Computed values

Within r2SCAN+rVV10, Nb2Mo2Se5Te3 (Pm) (+1.6% uniaxial strain along [001]) (remark: doubtful: the cell may not be fully relaxed) is found to have a D(E) averaged from about 0.4 eV below to about 0.4 eV above EF of 0.391 states/eV per atom, a strain energy Es of 2.060 meV atom⁻¹ and a longitudinal stress in uniaxial tension (+) or compression (−) of 0.494 GPa. Within GGA-PBEsol, PdNi3 (No. 225) (at 3 GPa) is found to have a unit-cell parameter a of 5.690 Å, a theoretical density of 10.18 g/cm^3, an average nearest-neighbor distance of 2.464 Å, a minimum first-shell distance around Ni of 2.464 Å, a largest Ni–ligand distance in the first coordination shell of 2.464 Å and a relative volume variation of -1.427 %. Within MACE-MPA-0 (machine-learned potential), ordered Ga0.5Al0.5P0.5Sb0.5 (No. 156) (shear strain of +1.12% between the [1-100] and [0001] directions) is found to have a strain energy Es of 0.300 meV atom⁻¹ and a τ_shear of 0.332 GPa. Within GGA-PBE, Ta3CoNi2C (No. 227) is found to have a V/N of 13.0 Å³/atom. Within PET-OMat-S+D3(BJ) (machine-learned potential), VSnS4 (P3m1) is found to have a Hill-averaged shear modulus GH of 19.59 GPa, a modulus of elasticity (Hill average) of 49.81 GPa, a second-order elastic constant C11 of 115.8 GPa, a second-order elastic constant C12 of 31.15 GPa, a second-order elastic constant C13 of 11.79 GPa and a second-order elastic constant C33 of 38.61 GPa. Within GGA-PBE, alpha-CsPbI3 (Pm-3m) is found to have a harmonic mean of the directional hole effective masses of 0.157 m₀. Within GGA-PBEsol, cubic GeTe is found to have a polycrystalline Poisson's ratio ν (Hill average) of 0.178, a longitudinal acoustic velocity (polycrystalline average) of 4.277 km/s, a polycrystalline transverse sound velocity of 2.678 km/s and a Debye temperature from elastic constants of 297.4 K. Measurements on GeTe (R3m) find a Poisson's ratio of 0.27 (resonant ultrasound spectroscopy at room temperature) and a longitudinal speed of sound of 3437 m/s, or 3.437 km/s. Measurements on GeTe (rhombohedral, R3m) find a transverse speed of sound of 1.959 km/s (ceramic, 300 K, ultrasonic flaw detector) and a Debye temperature of 215.3 K (ceramic, 300 K, from elastic constants, derived from ultrasonic sound velocities). CuPt-ordered In0.5Ga0.5As was studied in GGA-PBEsol, where its V/N equals 25.5 Å³/atom. RbAlF4 (No. 59) was studied in PW91 (remark: doubtful: it includes the strain energy of another functional's geometry), where its relative energy E_rel (reference: P4/mbm structure) equals 0.57 meV atom⁻¹. A 2D form of BiSb3S6 was studied in GGA-PBEsol, where its effective mass of electrons equals 0.16 m₀. cubic CdS (No. 216) (at 4 GPa) was studied in HSE, where its calculated energy gap equals 2.33 eV. Experimentally, CdS (sphalerite, F-43m) at ambient pressure has a band gap of 2.42 eV (298 K). GeS (No. 160) was studied in GGA-PBE, where its bulk modulus K equals 38 GPa. Experiment gives GeS (alpha-SnS type, Pnma) a bulk modulus of 40.7 GPa. Ga5Al3Se8 (P3m1) was studied in r2SCAN+D3(BJ), where its ΔEf equals -0.74 eV per atom. Within rev-vdW-DF2, WSe2 (No. 160) (lattice parameters set to WS2 values) is found to have a bulk modulus K of 116 GPa. In the lab, unstrained WSe2 (P63/mmc) shows a bulk modulus of 72 GPa. Ni4Ti3Al (No. 229) was studied in GGA-PBE, where its V/N equals 13.3 Å³/atom. Within r²SCAN, B19 TiPd (No. 51) (under uniaxial strain of +4.5% in the [010] direction) is found to have a V/N of 15.8 Å³/atom. When unstrained TiPd (Pm-3m) is measured, the volume is 16.08 Å³/atom (diffraction). Within SCAN, ordered Ga0.5Al0.5As0.5Sb0.5 (No. 156) is found to have a ΔEf of -0.25 eV per atom. eta-AuSn4 (No. 68) ((001) plane strained biaxially by -0.5%) was studied in GGA-PBEsol, where its V/N equals 24.7 Å³/atom. In the lab, unstrained AuSn4 (Aea2) shows a volume of 24.84 Å³/atom (diffraction). AgCuCoSn (No. 216) (at 2.5 GPa) was studied in GGA-PBEsol, where its D(E) averaged from about 0.2 eV below to about 0.2 eV above EF equals 0.680 states/eV per atom, its ⟨vF⟩ equals 4.670 10⁵ m/s and its spin polarisation near the Fermi level equals -28.29 %. Within PBE+D3(BJ), ordered Al0.5Ga1.5O3 (No. 8) ((010) plane strained biaxially by +2%) is found to have an effective mass of electrons of 0.26 m₀. Hf3SnO8 (No. 21) was studied in GGA-PBEsol, where its effective mass of electrons equals 0.73 m₀. La-123 (Ba2LaCu3O7) (under biaxial strain of +2% in the (001) plane, other dimensions fixed) was studied in GGA-PBEsol, where its D(E) averaged from about 0.4 eV below to about 0.4 eV above EF equals 0.487 states/eV per atom. In2GeSiO7 (No. 8) ((010) plane strained biaxially by -1.2%) was studied in PBE0@PBE, where its calculated direct band gap equals 4.775 eV. Within HSE06+D3(BJ), InS (No. 187) is found to have a calculated direct band gap of 1.703 eV. In experiments on InS (orthorhombic, Pnnm), the smallest direct gap is 2.58 eV (single crystal, 10 K, optical absorption). A sheet of Ga2SeS was studied in HSE06@PBE, where its calculated direct band gap equals 3.241 eV. Within r²SCAN, GaAl5P3As3 (No. 156) is found to have a V/N of 21.6 Å³/atom. rock-salt NaBr (under biaxial strain of +1.5% in the (111) plane, other dimensions fixed) was studied in PBE+SOC, where its calculated energy gap equals 3.94 eV. In the lab, unstrained NaBr (Fm-3m) shows a band gap of 7.1 eV. Within GGA-PBEsol, rutile WO2 (P42/mnm) (-1.2% biaxial strain in the (001) plane) is found to have a unit-cell parameter a of 4.907 Å, a c of 2.699 Å, a theoretical density of 11.03 g/cm^3, an average nearest-neighbor distance of 1.951 Å, a minimum first-shell distance around O of 1.951 Å and a largest O–ligand distance in the first coordination shell of 2.032 Å. In experiments on unstrained WO2 (monoclinic, P21/c), the density is 10.8 g/cm³ (298 K). AgIn (P-6m2) was studied in GGA-PBE, where its D(E) averaged from about 0.2 eV below to about 0.2 eV above EF equals 0.310 states/eV per atom and its ⟨vF⟩ equals 11.09 10⁵ m/s. Within revTPSS, Fe2Pt3Ni3 (Cmmm) (+3% uniaxial strain along [010]) is found to have a D(E) averaged from about 0.2 eV below to about 0.2 eV above EF of 0.746 states/eV per atom, a spin polarisation near the Fermi level of -56.14 % and a maximum atom-resolved spin moment of 3.192 Bohr magnetons. Within r2SCAN+D3(BJ), SnSSe (P3m1) (P3m1 order with 10% unlike pairs) is found to have a ΔEf of -0.50 eV per atom. CaSn3O4 (No. 8) was studied in HSE06@PBE, where its calculated energy gap equals 1.64 eV.